Simulation summary

C8O4Te2 in Pnnm, (001)-plane biaxial strain: +2% by HSE06+D3 -> calculated bandgap energy 1.7 eV
Ir4Zn3In3 in P2/m by DFT (PBEsol) -> DOS near EF (about ±0.2 eV) 0.420 states/eV per atom, shear modulus (VRH average) 45.45 GPa, E_Hill 124.3 GPa, Poisson's ratio (Hill) 0.367, isotropic aggregate VP 4.162 km/s, isotropic aggregate VS 1.907 km/s
YPt5 in Cm by DFT (PBEsol) -> D_calc 17.34 g cm⁻³, mean NN distance 2.720 Å, lattice parameter a 9.073 Å, unit cell dimension b 5.257 Å, cell length c 5.229 Å, ∠(a, c) of the conventional cell 125.2 deg
Zr3GeO8 in I-42m, at 3 GPa by r2SCAN meta-GGA -> harmonic mean of the directional hole effective masses 1.969 mₑ
La5Zn2Sn in I4/mcm by r2SCAN+D3(BJ)+SOC -> ΔHf -0.4 eV/atom
Al4As3Sb in R3m, uniaxial strain ε = +1% along [0001] by HSE06 hybrid DFT -> lattice parameter a 4.091 Å, cell length c 40.66 Å, D_calc 3.842 g cm⁻³, mean NN distance 2.491 Å, distance from arsenic to the closest atom in its first coordination shell 2.470 Å, longest As–neighbour distance in the first coordination sphere 2.494 Å
Ca2TaPbO6 in R3 by HSE06 hybrid DFT (remark: doubtful: the average over energy may be far from the value at the Fermi level itself, and can even change the other way) -> DOS near EF (about ±0.2 eV) 0.324 states/eV per atom
Cd6S2SeTe3 in P3m1, uniaxial strain ε = +1% along [0001] by DFT (PBEsol) (remark: doubtful: the gap is so narrow that the bands may be crossed or inverted) -> calculated bandgap energy 0.0 eV
Pb6S2SeTe3 in Pmmm, (001)-plane biaxial strain: -1.5% by DFT (PBEsol) -> volume 30 Å³/atom
V4Al23 in P6_3/mmc by DFT (PBEsol) -> volume 16 Å³/atom
In4GaAlAs6 in Cm by r2SCAN meta-GGA -> electron effective mass 0.03 mₑ
KAgHgS2 in P1 by SevenNet-0 (machine-learned potential) -> isotropic aggregate VS 1.094 km/s, Debye temperature derived from elastic moduli 119.9 K
Pb5Se2I6 in C2/m by rev-vdW-DF2 -> electron effective mass 0.46 mₑ
Cs2SnCl5Br in I4mm by DFT (PBEsol) -> shear modulus (VRH average) 6.35 GPa, E_Hill 16.07 GPa, elastic stiffness coefficient c11 20.76 GPa, elastic stiffness coefficient c12 5.43 GPa, elastic stiffness coefficient c13 8.31 GPa
YMo4Cu3O12 in Im-3 by SevenNet-l3i5 (machine-learned potential) -> volume 11 Å³/atom
MnRh2Sb in I4/mmm by r2SCAN meta-GGA -> DOS near EF (about ±0.2 eV) 0.332 states/eV per atom, mean magnitude of the group velocity on the Fermi surface 6.578 10⁵ m/s, spin polarization near the Fermi level 8.17 %, shear modulus (VRH average) 75.26 GPa, E_Hill 198.5 GPa, elastic stiffness coefficient c11 253.9 GPa
EuNi2Ga in P6_3/mmc by DFT (PBEsol) -> net magnetization 1.7 Bohr magnetons per atom
Si4H8N2S2 in C2/c by r2SCAN+rVV10 -> distance from nitrogen to the closest atom in its first coordination shell 1.467 Å, longest N–neighbour distance in the first coordination sphere 1.467 Å
A15 Fe in Pm-3n by EAM (force field) -> volume 12 Å³/atom; vs measured: Fe (Im-3m): volume = 11.73 Å³/atom (diffraction)
Ni4SiGe3 in Pm, (010)-plane biaxial strain: +3% by MACE-MPA-0 (machine-learned potential) -> strain energy per atom 8.190 meV per atom, half-trace of the in-plane stress tensor (compression negative) 3.291 GPa
CrCl3 in Pm-3m by BEEF-vdW (remark: not the ground state) -> net magnetization 0.8 Bohr magnetons per atom; vs measured: CrCl3 (rhombohedral low-temperature phase, R-3): saturation moment per atom = 0.75 μB (in a saturating field, 2 K, magnetization)
BaYMn4P4 in P4/mmm by DFT (PBEsol) -> lattice parameter a 3.781 Å, cell length c 11.12 Å, D_calc 5.955 g cm⁻³, mean NN distance 2.411 Å, distance from barium to the closest atom in its first coordination shell 3.283 Å, longest Ba–neighbour distance in the first coordination sphere 3.781 Å
C22H12S4 in P-1, at 3 GPa by SCC-DFTB+LJ (tight binding) (remark: doubtful) -> harmonic mean of the directional hole effective masses 3.602 mₑ
USn in R-3m, uniaxial strain ε = +2.4% along [0001] by DFT-LDA -> DOS near EF (about ±0.2 eV) 2.442 states/eV per atom, mean magnitude of the group velocity on the Fermi surface 2.352 10⁵ m/s, spin polarization near the Fermi level 36.89 %, largest atomic spin magnetic moment 1.614 Bohr magnetons, uniaxial stress (tension positive) 4.349 GPa